nickel germanide (Ni5Ge3) in C2/c was studied in PET-MAD-S 1.6 (machine-learned potential), where its V/N equals 12 Å³ per atom.

Within rev-vdW-DF2, manganese(III) chloride in R-3 is found to have a V/N of 22 Å³ per atom.

Within DFT (PBE), Tm2Ho2HfNi15 intermetallic in P4/mmm is found to have a V/N of 14 Å³ per atom.

Within DFT (PBE), gallium vanadate in Pmc2_1 is found to have a V/N of 11 Å³ per atom.

Within PET-MAD-S 1.6 (machine-learned potential), MgCdGeSiO6 in R3 (under biaxial strain of -1.5% in the (0001) plane) is found to have a V/N of 10 Å³ per atom.

silver gold chloride (Ag3AuCl4) in P-43m was studied in PET-OMat-S (machine-learned potential), where its V/N equals 28 Å³ per atom.

Within SevenNet-0+D3(BJ) (machine-learned potential), indium gallium telluride (InGaTe2) in P-6m2 is found to have a V/N of 32 Å³ per atom.

Within rev-vdW-DF2, Ge4SSeTe2 in Pm is found to have a V/N of 25 Å³ per atom.

Within DFT-LDA, CuGeAl2S5 in P3m1 is found to have a V/N of 17 Å³ per atom.

face-centered cubic iridium was studied in LAK, where its V/N equals 15 Å³ per atom. In the lab, it shows a volume of 14.15 Å³/atom (diffraction).

zirconium titanium oxide (ZrTi3O8) in P2 (uniaxially strained by +0.8% along [001]) was studied in r2SCAN meta-GGA, where its V/N equals 11 Å³ per atom.

Within r2SCAN+D3(BJ), Sb4SeTe5 in P1 (under biaxial strain of +1% in the (010) plane) is found to have a V/N of 32 Å³ per atom.

titanium ruthenium oxide (TiRuO4) in P-42_1m (uniaxially strained by +1% along [001]) was studied in r2SCAN meta-GGA, where its V/N equals 10 Å³ per atom.

neodymium aluminum gallium oxide (Nd2AlGaO6) in R-3 (pressure: 15 GPa) was studied in DFT (PBE), where its V/N equals 11 Å³ per atom.

InTlNSb in P3m1 was studied in PET-OMat-S (machine-learned potential), where its V/N equals 24 Å³ per atom.

ScGa3O6 in Cm was studied in DFT (PBE), where its V/N equals 11 Å³ per atom.

Within PET-OMAD-S (machine-learned potential), BST50 in Pm (uniaxially strained by -1.5% along [100]) is found to have a V/N of 12 Å³ per atom.

Within DFT (PBEsol), strontium zirconium hafnium oxide (Sr2ZrHfO6) in P4/mmm is found to have a V/N of 14 Å³ per atom.

Within SevenNet-0 (machine-learned potential), zirconium molybdate in C2/c (uniaxially strained by -1% along [100]) is found to have a V/N of 14 Å³ per atom. In experiments on unstrained ZrMo2O8 (C2/c), the volume is 13.00 Å³/atom (diffraction).

Within MACE-MPA-0 (machine-learned potential), Ni5Co4Pd intermetallic in P4/m is found to have a V/N of 12 Å³ per atom.

Within SevenNet-l3i5 (machine-learned potential), MnP-type iron monophosphide in Pnma (under biaxial strain of +3% in the (010) plane) is found to have a V/N of 11 Å³ per atom. Experimentally, unstrained FeP (Pnma) has a volume of 11.80 Å³/atom (diffraction).

GaTa intermetallic in Cmmm (uniaxially strained by +1.5% along [010]) was studied in MACE-MPA-0 (machine-learned potential), where its V/N equals 17 Å³ per atom.

aluminum gallium sulfide (Al3GaS4) in I422 (pressure: 3 GPa) was studied in revPBE, where its V/N equals 20 Å³ per atom.

hafnium niobium carbide (Hf3Nb3C4) in P3m1 was studied in DFT-LDA, where its V/N equals 14 Å³ per atom.

φ-AgIn2 (under biaxial strain of +1.6% in the (001) plane) was studied in DFT-LDA, where its V/N equals 21 Å³ per atom. In experiments on unstrained AgIn2 (I4/mcm), the volume is 22.17 Å³/atom (diffraction).

bcc niobium was studied in GFN1-xTB (tight binding), where its V/N equals 19 Å³ per atom. When it is measured, the volume is 18.56 Å³/atom (diffraction).

Within DFT (PBEsol), indium(III) oxide in Pbcn is found to have a V/N of 12 Å³ per atom. As measured, In2O3 (R-3c) has a volume of 12.61 Å³/atom (diffraction).

Ga4TeSe2S in P3m1 was studied in r2SCAN+D3(BJ), where its V/N equals 25 Å³ per atom.

Within SevenNet-0 (machine-learned potential), strontium zirconium lead oxide (Sr2ZrPbO6) in P4/mmm is found to have a V/N of 15 Å³ per atom.

Within rSCAN, zinc-blende silicon carbide (under biaxial strain of +1% in the (111) plane) is found to have a V/N of 11 Å³ per atom. Measurements on unstrained SiC (F-43m) find a volume of 10.35 Å³/atom (diffraction).

Ga4TeSeS2 in P3m1 (under biaxial strain of -3% in the (0001) plane) was studied in DFT-LDA, where its V/N equals 23 Å³ per atom.

LaNiGa2 intermetallic in Cmmm was studied in PET-OMAD-S (machine-learned potential), where its V/N equals 19 Å³ per atom.